| Compound | Space group | System | experimental value | Theory | Remark | Result |
|---|---|---|---|---|---|---|
| Co2FePd | P4mm | - | - | PET-OMat-S (machine-learned potential) | - | bulk modulus K 166 GPa |
| rock salt BrNa(110) surface | - | 8.4 Å film | BrNa (Fm-3m): surface energy 0.178 J/m² ((001) face, extrapolated to 0 K, cleavage or contact angle) | PBE | doubtful: it includes the strain energy of another functional's geometry | surface energy γ 0.25 J/m2 |
| Co2Ta | R-3m | V_Co[0] (site 2 of 2), under +1% of biaxial strain in the (111) plane, 24-atom cell, Co-rich | - | r2SCAN | doubtful | E_f 2.32 eV |
| α-Al2O3 | R-3c | - | formation enthalpy -1670 kJ/mol (corundum, 293 K) | PBEsol | - | enthalpy of formation -3.10 eV per atom |
| AgCu2Ni(100) surface | I-4m2 | 3.7 Å film | - | PBEsol | - | DOS near EF (about ±0.2 eV) 0.655 states/eV per atom |
| BrCs3I2(100) surface | Cmmm | 9.4 Å film | - | PBEsol | - | electron affinity χ 1.49 eV |
| AsGaInSb(11-20) surface | P3m1 | 6.4 Å film | - | PBEsol | - | calculated minimum direct band gap 1.050 eV |
| Ba3O9SnZr2 | Cmmm | - | - | SevenNet-0 (machine-learned potential) | - | volume 15.2 Å³/atom |
| TiNiS2 | Imm2 | - | - | LDA | doubtful | DOS near EF (about ±0.2 eV) 0.341 states/eV per atom |
| IrO2 | Cmmm | V_O[0] (site 2 of 2), under +1% of biaxial strain in the (110) plane, 24-atom cell, O-rich | - | PBEsol | - | E_f 3.70 eV |
| AuBr | P42/ncm | sheet, 3 layers | - | HSE06@PBE | - | electron affinity χ 3.33 eV |
| InTe | R3m | sheet, 3 layers | InTe (P63/mmc): band gap 2.1 eV (film, 1 layer, scanning tunnelling spectroscopy) | PBE+D3(BJ) | - | calculated E_gap 0.69 eV |
| AlAsInP(010) surface | Pm | 6.1 Å film | - | PBE | - | electron affinity χ 4.74 eV |
| GaAl5 | C2/m | (100) surface, 12.0 Å film | - | PBE+rVV10L | doubtful: it includes the strain energy of another functional's geometry | surface energy γ 1.07 J/m2 |
| Pb4S3Se(11-20) surface | R-3m | 8.4 Å film | - | HSE03 | - | ionization potential (IP) 4.92 eV |
| AsNi2Sb(11-20) surface | P-6m2 | 3.8 Å film | - | PBEsol | - | surface energy γ 0.81 J/m2 |
| InO8V2Y | I-4 | Vac_V[0] (site 2 of 2), 24-atom cell | - | r2SCAN | - | total spin moment ms of the cell 5 μB |
| GeSiW | Cmcm | - | - | r2SCAN | - | DOS near EF (about ±0.2 eV) 0.114 states/eV per atom |
| Si5C | I-4m2 | (100) surface, 7.1 Å film, hydrogen-capped | - | PBEsol | - | ionization potential (IP) 4.04 eV |
| Li15Si8Zn | R3m | - | - | r2SCAN | - | DOS near EF (about ±0.4 eV) 0.189 states/eV per atom |
| Bi4O4Cl3Br | Amm2 | neutral Br interstitial, 24-atom cell | - | PBE | - | maximum displacement of a host atom from its unrelaxed position 2.564 Å |
| GaInSb2 | Cm | - | - | PBE+D4 | doubtful: it includes the strain energy of another functional's geometry | enthalpy of formation 0.00 eV per atom |
| C3Si5(11-20) surface | R3m | 6.4 Å film | - | r2SCAN | doubtful: it includes the strain energy of another functional's geometry | surface energy γ 1.62 J/m2 |
| Pb2SSe | R-3m | Bi substituting for S, 1 in 7 | - | PBEsol | doubtful | substitution energy 2.24 eV |